Task: estimate the EV93 result for VRuRhZn [F-43m, cubic].
Answer: density of states within about 0.2 eV of the Fermi level 0.231 states/eV per atom and mean Fermi velocity 2.974 10⁵ m/s

Q: What does DD-r2SCANH give for HfZrO₄ [Pmn2₁, orthorhombic]?
A: The calculated band gap is 5.17 eV.

Q: What does rev-vdW-DF2 give for PdS2Cl2 [C2/m] (remark: doubtful)?
A: The highest zone-centre vibration of the computed cell is 439.0 cm⁻¹.

Task: estimate the HSE06 result for Au₆LiAgZn₄ [I4/mmm, tetragonal] (remark: doubtful: it includes the strain energy of another functional's geometry).
Answer: energy of mixing from Au3AgZn2 and Au3LiZn2 in the P4/mmm structure 0.326 meV/atom

Task: estimate the LDA result for litharge (PbO) (biaxial ε∥ = +1.5%, (110) plane).
Answer: lowest optical phonon at the zone centre (negative if imaginary) 83.69 cm⁻¹

Q: What does rVV10 give for In₃TeS₂ [C2/m, monoclinic]?
A: The shear modulus (Hill average) is 10.20 GPa, the Young's modulus (Hill average) is 27.07 GPa, the highest zone-centre vibration of the computed cell is 271.5 cm⁻¹, the energy of mixing from InTe and InS in the R-3m structure is 11.35 meV/atom and the Poisson's ratio (Hill average) is 0.327.

Q: What does SCAN give for InAlO₃ [R-3, rhombohedral] (remark: doubtful: it includes the strain energy of another functional's geometry)?
A: The energy of formation is -2.59 eV per atom.

Q: What does rVV10 give for HfZrTi₂S₈ [P3m1, trigonal] (-3% uniaxial strain parallel to [11-20]) (remark: doubtful: the cells may differ in a second way, such as a distortion that only some of them made, so their differences needn't come from the stated change)?
A: The lowest optical phonon at the zone centre (negative if imaginary) is 19.51 cm⁻¹.

Task: estimate the PBEsol result for Ac2O3 [P-3m1].
Answer: lattice constant a 4.064 Å, lattice constant c 6.224 Å, density 9.362 g/cm³, mean distance to the nearest neighbour 2.516 Å and mean distance from Ac to its 7 nearest neighbours 2.603 Å
As measured, it has a = 4.08, c = 6.3 Å (hexagonal) and a density of 9.19 g/cm³ (printed as specific gravity).

Q: What does HSE06 give for NaAcSbH [P-6m2, hexagonal] (+2% uniaxial strain parallel to [0001])?
A: The calculated smallest direct gap is 1.449 eV, the energy relative to the unstrained cell is 2.370 meV/atom and the uniaxial stress, positive in tension is 1.604 GPa.

Task: estimate the r2SCAN-L result for Al₄NSb₃ [I-42m, tetragonal] (+4.5% uniaxial strain parallel to [110]) (remark: doubtful: the gap is so narrow that the bands may be crossed or inverted).
Answer: calculated band gap 0.09 eV

Q: What does PBEsol give for InGa2AlO6 [R-3] (+1.5% biaxial strain in the (0001) plane)?
A: The energy relative to the unstrained cell is 6.878 meV/atom and the mean in-plane stress, positive in tension is 6.818 GPa.

Task: estimate the r2SCAN+rVV10 result for Zr₂TiSe₃Te₃ [P3m1, trigonal].
Answer: lowest optical phonon at the zone centre (negative if imaginary) 20.57 cm⁻¹

Task: estimate the r2SCAN result for CuYTe2 [I-42d] (remark: without LO-TO splitting).
Answer: top optical phonon 181 cm⁻¹

Task: estimate the r2SCAN result for AgCuHgSnSe₄ [I-4, tetragonal].
Answer: energy of formation -0.32 eV per atom

Task: estimate the r2SCAN+D3(BJ) result for BiSF [P3m1, trigonal].
Answer: volume 20.2 Å³ per atom

Task: estimate the HSE06+D3(BJ) result for 1T-SiTe₂ [P-3m1, trigonal] (+1% uniaxial strain parallel to [11-20]) (remark: without LO-TO splitting).
Answer: top optical phonon 364 cm⁻¹

Q: What does r2SCAN give for NaZnSH [R-3m, rhombohedral] (keeping the NaZnSeH lattice)?
A: The static permittivity is 11.5.

Q: What does r2SCAN give for MoPt2-type CrNi₂?
A: The density is 8.867 g/cm³, the mean distance to the nearest neighbour is 2.441 Å, the lattice constant a is 2.446 Å, the lattice constant b is 3.539 Å, the lattice constant c is 7.328 Å and the mean distance from the Cr site to its 12 nearest neighbours is 2.464 Å.
Measurements on it find a = 2.508 Å (polycrystal, synchrotron XRD, on the paper's own axes).

Q: What does revTPSS give for SbTe₅ [P2/m, monoclinic] (biaxial ε∥ = +2%, (001) plane)?
A: The density of states within about 0.2 eV of the Fermi level is 0.473 states/eV per atom.

Task: estimate the rMS-RPBEl result for MgRh3In2 [P-3m1].
Answer: density of states within about 0.2 eV of the Fermi level 0.253 states/eV per atom

Task: estimate the HISS+SOC result for BaTlS6I [P-6m2].
Answer: volume 32.6 Å³ per atom

Q: What does HSE06 give for BaSrCa2Cu [P4/mmm]?
A: The density of states within about 0.2 eV of the Fermi level is 0.780 states/eV per atom.

Q: What does PET-MAD-S 1.6 (machine-learned potential) give for ZnLuGaSe2STe [P1]?
A: The shear modulus (Hill average) is 13.16 GPa, the Young's modulus (Hill average) is 34.69 GPa, the Poisson's ratio (Hill average) is 0.318, the longitudinal speed of sound in a polycrystal is 2.994 km/s, the transverse speed of sound in a polycrystal is 1.547 km/s and the elastic Debye temperature is 171.7 K.